At the DFT-r2SCAN level, KSe2Y [R3m] shows a theoretical smallest direct gap of 3.224 eV.
At the vdW-DF-cx level, h-BN [P6_3/mmc] (remark: doubtful: it includes the strain energy of another functional's geometry) shows a formation enthalpy of -1.34 eV/atom. Experimentally, it has a formation enthalpy of -254 kJ/mol (hexagonal (graphite-like)).
At the r2SCAN+rVV10 level, AuNi2W [I-4m2] shows a formation enthalpy of 0.23 eV/atom.
At the DFT-PBEsol level, InLaSe3 [Pnma] shows a volume of 25.8 Å^3/atom.
According to DFT-r2SCAN, CaSnTe2 [P4/mmm] has a volume of 32.6 Å^3/atom.
According to DFT-r2SCAN, YPd4Ag [F-43m] has a formation enthalpy of -0.57 eV/atom.
At the DFT-PBEsol level, C4Mo3Zr3 [C2] shows a volume of 13.0 Å^3/atom.
At the PET-MAD-S 1.6+D3(BJ) (machine-learned potential) level, Cs2N2S [R-3m] shows a compression modulus of 16 GPa.
At the DFT-r2SCAN level, β-cristobalite-type GeO2 [I-42d] (uniaxial strain ∥ [001]: +1.2%) shows a theoretical smallest direct gap of 4.676 eV. As measured, unstrained GeO2 (rutile, P42/mnm) has a band gap of 4.68 eV.
According to DFT (LDA), INbO6Tl2 [R3m] (remark: doubtful: it includes the strain energy of another functional's geometry) has a mixing enthalpy with respect to R3m TlIO3 and R3m TlNbO3 of 68.32 meV/atom.
According to PET-OMat-S+D3(BJ) (machine-learned potential), Sb2Se2Te [R-3m] (-1% uniaxial strain along [0001]) has a volume of 28.1 Å^3/atom. Experiment gives unstrained Sb2Se2Te (R3m) a volume of 28.79 Å³/atom (diffraction).
According to r2SCAN-L, W5Mo3 [Im-3m] (remark: doubtful) has a density of electronic states g(E) within roughly 0.2 eV on either side of the Fermi level of 0.476 states/eV per atom.
According to SCAN, Ba3MgO [Pm-3m] (-2% biaxial strain in the (001) plane) has a density of electronic states g(E) within roughly 0.2 eV on either side of the Fermi level of 0.835 states/eV per atom, a strain energy of 1.159 meV/atom and a mean in-plane stress σ∥ (positive = tensile) of -0.513 GPa.
At the DFT-HSE06 level, beta-W (ε_biax = -1.5% in the (001) plane) shows a min. optical phonon freq. at Γ (imag. as negative) of 100.2 1/cm.
At the HSEsol level, AuBaSn [P6_3/mmc] (+1.5% biaxial strain in (11-20), no Poisson relaxation) shows a density of electronic states g(E) within roughly 0.2 eV on either side of the Fermi level of 0.827 states/eV per atom, a strain energy of 3.825 meV/atom and a mean in-plane stress σ∥ (positive = tensile) of 1.306 GPa.
According to SevenNet-l3i5 (machine-learned potential), Al3BaMg [I-4m2] (uniaxial strain ∥ [100]: +1%) (remark: without LO-TO splitting) has a highest optical phonon frequency at Γ of 271 1/cm.
According to PBEsol+SOC, Sb4Ta [C2/c] has a density of electronic states g(E) within roughly 0.2 eV on either side of the Fermi level of 0.459 states/eV per atom.
According to mBEEF, Cu2GaSbSe4 [I-42m] has a volume of 24.5 Å^3/atom.
According to DFT-r2SCAN, Br6NaRb2Rh [P-3m1] has a static dielectric constant κ of 6.4.
At the GFN1-xTB (tight binding) level, beta-Ga2O3 (ε_biax = -2.4% in the (100) plane) shows a volume of 11.0 Å^3/atom. When unstrained Ga2O3 (C2/m) is measured, the volume is 10.44 Å³/atom (273 K, diffraction).
At the DFT-HSE06 level, Al2Te3 [Cc] (1 GPa) shows a theoretical smallest direct gap of 2.240 eV. Measurements on Al2Te3 (hexagonal, P63mc) at ambient pressure find a band gap of 2.2 eV.
At the DFT-HSE06 level, RbO3Cl [P21/m] (on the lattice of KO3Cl) shows a theoretical smallest direct gap of 7.479 eV.
According to DD-RSH-CAM, ordered Ga0.4Al0.6Sb [C2] has a theoretical energy band gap of 1.38 eV.
According to DFT (LDA), CGaSc2Ti [P4/mmm] has a density of electronic states g(E) within roughly 0.2 eV on either side of the Fermi level of 0.457 states/eV per atom.
According to SevenNet-l3i5 (machine-learned potential), Fe2InMoN [P4/mmm] has a min. optical phonon freq. at Γ (imag. as negative) of -121.4 1/cm.
At the optB88-vdW level, CuIn2IrMg4 [P-6m2] shows a theoretical energy band gap of 0.00 eV.
According to MACE-MPA-0 (machine-learned potential), MnIr8 [I4/mmm] has a compression modulus of 354 GPa.
According to PET-MAD-S 1.6 (machine-learned potential), Mg3WN3 [Cmcm] has a volume of 11.7 Å^3/atom.
According to HSEsol, MgRh5 [P-62m] has a theoretical energy band gap of 0.00 eV.
At the DFT-HSE06 level, AlNbTi [P6_3/mmc] shows a min. optical phonon freq. at Γ (imag. as negative) of 127.2 1/cm.
According to DFT-r2SCAN, Ba2O6YZr [C2/m] (ε_biax = +1.2% in the (001) plane) has a min. optical phonon freq. at Γ (imag. as negative) of 20.58 1/cm.
At the LAK level, GaPtZn [P-62m] (remark: doubtful: it includes the strain energy of another functional's geometry) shows a formation enthalpy of -0.50 eV/atom.